Compound	Space group	lab value	Method	Remark	Result
1T-VS2	-	-	DFT (r2SCAN)	-	formation energy per atom -1.02 eV atom⁻¹
MnNa2S2	Ibam	-	DFT (r2SCAN)	-	largest atomic magnetic moment 3.96 Bohr magnetons; spontaneous magnetization 0.00 T; energy advantage of parallel spin alignment over the best alternative arrangement -280 meV per magnetic atom
TcURb2O6	Fm-3m	-	DFT (r2SCAN)	-	volume 14.1 Å³ per atom
FeCa4O5	I4/mmm	-	r2SCAN+U	-	largest atomic magnetic moment 3.46 Bohr magnetons; spontaneous magnetization 0.00 T; energy advantage of parallel spin alignment over the best alternative arrangement -25 meV per magnetic atom
In2Ni3	P6_3/mmc	-	BEEF-vdW	-	net spin moment 0.00 μB per atom
Li2GeAs2	C2/c	-	hybrid DFT (HSE06)	-	calculated minimum direct energy gap 0.99 eV
Bi3O4Cl	P4/mmm	-	r2SCAN+rVV10	-	bulk modulus 78 GPa
Mo2CsBr7	Fmm2	-	rev-vdW-DF2	-	calculated band gap 0.43 eV
Ni2YP2	I4/mmm	-	DFT (r2SCAN)	-	reaction exothermicity with solid magnesium 1.00 eV atom⁻¹
KSrSb	P63/mmc	-	optB86b-vdW	-	volume 34.3 Å³ per atom
Fe5Cu2S8	P-42m	-	DFT (r2SCAN)	-	theoretical density 3.85 g/cm^3; cohesive energy 4.17 eV atom⁻¹
Cs2NiO3	C2/c	-	DFT (r2SCAN)	-	theoretical density 4.18 g/cm^3; cohesive energy 3.59 eV atom⁻¹
PdAg2F6	P-3m1	-	r2SCAN+rVV10	-	formation energy per atom -1.43 eV atom⁻¹
PbCl4	C2/c	-	DFT (PBE)	-	net spin moment 0.00 μB per atom
CoCr5S8	I-4m2	-	DFT (r2SCAN)	-	formation energy per atom -0.96 eV atom⁻¹
Ti3B4	Immm	-	DFT (r2SCAN)	-	bulk modulus 233 GPa
AlMg3YYb3	R-3m	-	DFT (r2SCAN)	-	bulk modulus 39 GPa
ZnO2H2	Cm	ZnO2H2 (ε, P212121): formation enthalpy -153.74 kcal/mol, or -1.3334 eV/atom (298.15 K)	r2SCAN+rVV10	-	formation energy per atom -1.30 eV atom⁻¹
Fe3VO7	R3m	-	r2SCAN+U	-	calculated band gap 2.52 eV
TaLiO2	P6_3/mmc	-	DD-r2SCANH with spin-orbit coupling	-	calculated band gap 2.70 eV
VSi2O6	C2/m	-	r2SCAN+rVV10	the magnetic order is undecided	net spin moment 0.11 μB per atom
Be3Fe	P4/mmm	-	DFT (r2SCAN)	-	calculated band gap 0.00 eV
HfMg2O4	Imma	-	r2SCAN+U	-	net spin moment 0.00 μB per atom
Cr2F5	C2/m	-	r2SCAN+U	-	calculated band gap 2.07 eV
AsF5	P6_3/mmc	-	DFT (r2SCAN)	-	calculated band gap 6.02 eV
CaOHBr	P3m1	-	rev-vdW-DF2	-	theoretical density 3.29 g/cm^3
CuAgK2F6	P4/mmm	-	DFT (r2SCAN)	-	theoretical density 4.08 g/cm^3; energy above the lowest-energy combination of other phases 26 meV/atom; cohesive energy 3.59 eV atom⁻¹; total DOS at the Fermi energy 0.15 per eV per atom
Ge5Sb2Te5	Pm	-	r2SCAN+D4	-	net spin moment 0.00 μB per atom
Ta3Hf2C3F	P-3m1	-	the learned potential PET-MAD, at its own relaxed structure and not DFT's	-	V0 (MLIP-relaxed structure) 13.37 Å³ per atom; MLFF-predicted E_form after MLFF relaxation -1.236 eV atom⁻¹; ΔE_MLIP vs. competing phases (all phases MLIP-relaxed) 50 meV/atom
Pb2MgB2O6	R-3m	-	r2SCAN+rVV10	-	volume 11.5 Å³ per atom
LiCrMo2O8	C2/m	LiCrMo2O8 (P-1): ordered moment 2.3 μB (for Cr, low-temperature neutron diffraction)	r2SCAN+U	-	largest atomic magnetic moment 2.39 Bohr magnetons; spontaneous magnetization 0.00 T; energy advantage of parallel spin alignment over the best alternative arrangement -1 meV per magnetic atom
OsCrCd2O6	R3	-	DFT (r2SCAN)	-	largest atomic magnetic moment 2.38 Bohr magnetons; spontaneous magnetization 0.00 T; energy advantage of parallel spin alignment over the best alternative arrangement -34 meV per magnetic atom